Computed values

- high-pressure clinoenstatite (MgSiO3) (space group C2/c), -0.75% biaxial strain in the (001) plane: hybrid DFT (HSE06) V/N 10.1 Å^3/atom [measured: unstrained MgSiO3 (Pbca): volume 10.41 Å³/atom (diffraction)]
- Rb2PdOSe (space group Imm2): BLYP V/N 26.7 Å^3/atom
- BiF3 (bismuth fluoride) (space group Cmcm): PBEsol+D3(BJ) (remark: without LO-TO splitting) maximum zone-center phonon frequency (no LO-TO splitting) 452 cm-1
- SrLiSF (space group P4/nmm): BEEF-vdW hole conductivity effective mass (directional harmonic mean) 1.064 m_e, Hill-averaged shear modulus GH 29.94 GPa, Young's modulus E in the Hill approximation 74.37 GPa, elastic stiffness coefficient c11 106.1 GPa, elastic stiffness coefficient c12 14.56 GPa
- NaTl2TaO4 (sodium thallium tantalum oxide) (space group Cm): SevenNet-l3i5 (machine-learned potential) V/N 20.3 Å^3/atom
- Ta3Ti2CN4 (space group P-6m2): DFT (LDA) (remark: doubtful: it includes the strain energy of another functional's geometry) formation energy -1.34 eV/atom
- SrY3Si4 (space group Cm): DFT (r2SCAN) formation energy -0.75 eV/atom
- V2CdCl6 (vanadium cadmium chloride) (space group C2/m): HSE06+D3(BJ) (remark: not the ground state) formation energy -1.67 eV/atom
- Cu2GaPSe4 (space group I-42m): DFT (r2SCAN) (remark: without LO-TO splitting) maximum zone-center phonon frequency (no LO-TO splitting) 245 cm-1
- Zr2Fe2Al intermetallic (space group Immm), -3% uniaxial strain along [100]: DFT (r2SCAN) (remark: without LO-TO splitting) maximum zone-center phonon frequency (no LO-TO splitting) 354 cm-1
- L12 Au3Ni (space group Pm-3m): DFT (PBEsol) formation energy 0.08 eV/atom
- TaPt2Se5Te (space group Cm): r2SCAN+D3(BJ) V/N 22.5 Å^3/atom
- Ba2Sb (barium antimonide) (space group Fm-3m): HSEsol minimum optical phonon frequency ω_min at the Γ point (imaginary modes negative) 78.87 cm-1
- zircon-type YVO4: DFT (PBEsol) elastic stiffness coefficient c33 317.5 GPa, elastic stiffness coefficient c44 45.84 GPa, Poisson's ratio (Voigt–Reuss–Hill average) 0.337, polycrystalline longitudinal sound velocity 6.922 km/s, polycrystalline transverse sound velocity 3.434 km/s, elastic-constant Debye temperature TD 486.1 K [measured: C33 313.7 GPa (zircon, 300 K, ultrasonic), C44 48.2 GPa (zircon, 300 K, ultrasonic); YVO4 (I41/amd): Poisson's ratio 0.33 (single crystal, Nd-doped)]
- La2RuAlO6 (lanthanum ruthenium aluminum oxide) (space group R-3): DFT (PBEsol) net spin moment 0.10 μB per atom
- CuAl4GaO8 (copper aluminum gallium oxide) (space group R3m): AM05 V/N 9.5 Å^3/atom
- AgCuAl intermetallic (space group P-3m1): SevenNet-0 (machine-learned potential) V/N 14.9 Å^3/atom
- CsCaP (cesium calcium phosphide) (space group P4/nmm), +1% biaxial strain in the (001) plane, other dimensions held: DFT (PBEsol) strain-induced change in total energy 1.189 meV per atom, average in-plane stress (tensile positive) 0.559 GPa
- Sn2Ge7Si3 (space group P3m1): PET-OMat-S (machine-learned potential) V/N 24.9 Å^3/atom
- MgCdZnO3 (space group P-3m1): hybrid DFT (HSE06) theoretical smallest valence-to-conduction band gap at the same k-point 2.725 eV
- Ge4SF6 (space group R3), at 3 GPa: SevenNet-l3i5+D3(BJ) (machine-learned potential) (remark: doubtful: it relaxed to a cell whose proportions differ from the given one's by over 8%) minimum optical phonon frequency ω_min at the Γ point (imaginary modes negative) 68.21 cm-1
- HfTaSi (hafnium tantalum silicide) (space group Ima2): HSE12 density of electronic states g(E) within roughly 0.2 eV on either side of the Fermi level 0.386 states/eV per atom
- Pd2AgSn intermetallic (space group P4/mmm): DFT (r2SCAN) V/N 17.0 Å^3/atom
- Ir6Zn3Al2Ga intermetallic (space group Immm), +2.4% shear strain between [001] and [010]: hybrid DFT (HSE06) density of electronic states g(E) within roughly 0.4 eV on either side of the Fermi level 0.194 states/eV per atom, strain-induced change in total energy 3.350 meV per atom, shearing stress 3.291 GPa
- Ge2N2O (space group I4/mmm): TASK theoretical smallest valence-to-conduction band gap at the same k-point 1.572 eV
- In3BP4 (space group Pmm2): DFT (r2SCAN) (remark: doubtful) average κL at 300 K 10.53 W/m-K, isotropic average of the lattice thermal conductivity tensor at 300 K in the absence of isotopic disorder 10.55 W/m-K
- LiNO2 (space group Imm2): GAM formation energy -0.82 eV/atom [measured: LiNO2 (phase not stated): formation enthalpy -372.4 kJ/mol (298 K)]
- In2Te (indium telluride) (space group C2/m), -4.5% biaxial strain in the (001) plane: DFT (r2SCAN) (remark: doubtful) strain-induced change in total energy 20.02 meV per atom, average in-plane stress (tensile positive) -1.011 GPa
- MgZrRu4 intermetallic (space group F-43m), +3% biaxial strain in the (001) plane: r2SCAN+D3(BJ)-ATM theoretical band gap 0.00 eV
- TiNb2WN4 (space group P3m1): PBEsol+DMFT maximum PM-phase persistent d-shell moment 0.134 Bohr magnetons, largest instantaneous d-shell magnetic moment 1.577 Bohr magnetons, m*/m_band 1.133
- Sc3RuAl3Sn2 intermetallic (space group P-62m): DFT (PBEsol) incompressibility 93 GPa
- Sn2Mo2CGe3 (space group Pmm2): DFT (PBEsol) minimum optical phonon frequency ω_min at the Γ point (imaginary modes negative) -91.82 cm-1